trigonal ordered CdS0.5Se0.25Te0.25 (P3m1), ε_[0001] = -1%, uniaxial by GGA-PBEsol -> mean strain normal to the load axis 0.333 %
rhombohedral Zn7Se5Te2 (R3m) by MACE-MPA-0 (machine-learned potential) (remark: without LO-TO splitting) -> highest optical phonon frequency at Γ 220 cm^-1
W3VSe8 (P-6m2), +1.6% biaxial strain in the (10-10) plane by HSE06+D3(BJ) -> maximum spin magnetic moment on a single atom 1.288 μ_B
hexagonal aluminum diboride (AlB2) (P6/mmm) by HSE06 -> density of states N(E) averaged over approximately E_F ± 0.2 eV 0.107 states/eV per atom
tetradymite-type Bi2Te2Se, ε_[11-20] = +4.5%, uniaxial by LDA (VWN) -> calculated band gap E_g 0.00 eV; vs measured: unstrained Bi2Te2Se (kawazulite, rhombohedral tetradymite-type, R-3m): band gap 0.3 eV (single crystal, 295 K, infrared reflectance with Kramers-Kronig analysis)
cubic americium dioxide (AmO2) (Fm-3m), (001) biaxial strain, ε = +0.75% by r²SCAN -> lowest ω_opt(Γ) (< 0 if imaginary) 335.3 cm^-1
tetragonal Hf8NiAg3 (P4/mmm) by r²SCAN -> formation energy from the elements -0.16 eV per atom
trigonal magnesium orthogermanate (Mg2GeO4) (P-3m1) by GGA-PBEsol -> formation energy from the elements -2.39 eV per atom
CdHgZn4Se6 (P3m1) by LDA (remark: doubtful: it includes the strain energy of another functional's geometry) -> formation energy from the elements -0.53 eV per atom
Mn3CdGe2 (P6/mmm) by PBEsol+SOC -> density of states N(E) averaged over approximately E_F ± 0.2 eV 0.681 states/eV per atom, maximum spin magnetic moment on a single atom 2.340 μ_B, largest single-atom μ_orb (magnitude) 0.014 μ_B
rhombohedral PbZrN2 (R-3m) by GGA-PBEsol -> bulk modulus K 160 GPa
monoclinic LuGaCl6 (C2), keeping the InGaCl6 lattice by HSE06+D3 -> ⟨d_NN⟩ 2.396 Å, mean Lu-site bond distance (CN = 6) 2.580 Å
tetragonal La3ZnN (P4/mmm) by r²SCAN -> density of states N(E) averaged over approximately E_F ± 0.2 eV 0.881 states/eV per atom
tetragonal LuCuSb2 (P4/nmm) by GGA-PBEsol -> volume 21.1 Å^3/atom
triclinic C7H5NO5 (P-1) by mBEEF -> calculated band gap E_g 2.70 eV
monoclinic CaO6Br2 (C2/c) by r²SCAN+rVV10 -> calculated smallest direct gap 4.387 eV
tetragonal ZrPt6Ag (P4/mmm), (001) biaxial strain, ε = -2.4% by vdW-DF -> density of states N(E) averaged over approximately E_F ± 0.2 eV 0.800 states/eV per atom
tetragonal FeCo2Ga (P4/mmm) by PET-OMat-S (machine-learned potential) (remark: without LO-TO splitting) -> highest optical phonon frequency at Γ 280 cm^-1
rhombohedral GeSi3C3 (R3m) by r²SCAN -> volume 12.2 Å^3/atom
orthorhombic ZnSnP14 (Pnma), ε_[010] = +3%, uniaxial by GGA-PBEsol -> ΔE vs. the undeformed cell 7.725 meV/atom, tension-positive uniaxial stress 4.303 GPa
rhombohedral CaYPTe (R3m), keeping the CaLaPTe lattice by SevenNet-0 (machine-learned potential) -> elastic stiffness c44 23.83 GPa, Poisson's ratio (Voigt–Reuss–Hill average) 0.263, speed of sound (longitudinal, polycrystalline) 4.367 km s⁻¹, transverse sound velocity v_t of the polycrystalline aggregate 2.476 km s⁻¹, elastic Debye temperature θ_D 263.5 K
monoclinic Cs2CaSnO4 (P2/m) by DD-RSH-CAM -> calculated band gap E_g 4.77 eV
tetragonal PtPdAuGa (P4mm) by GGA-PBEsol -> density of states N(E) averaged over approximately E_F ± 0.2 eV 0.284 states/eV per atom, mean magnitude of the group velocity on the Fermi surface 8.583 10⁵ m/s, arithmetic mean of the Voigt and Reuss shear moduli 48.61 GPa, isotropic Young's modulus in the Voigt–Reuss–Hill (VRH) scheme 134.6 GPa, elastic stiffness c11 253.1 GPa, elastic stiffness c12 153.8 GPa
rhombohedral Rh2CoPtAl4 (R-3m), (0001)-plane biaxial strain: +2%, cell clamped out of plane by GGA-PBEsol -> calculated band gap E_g 0.00 eV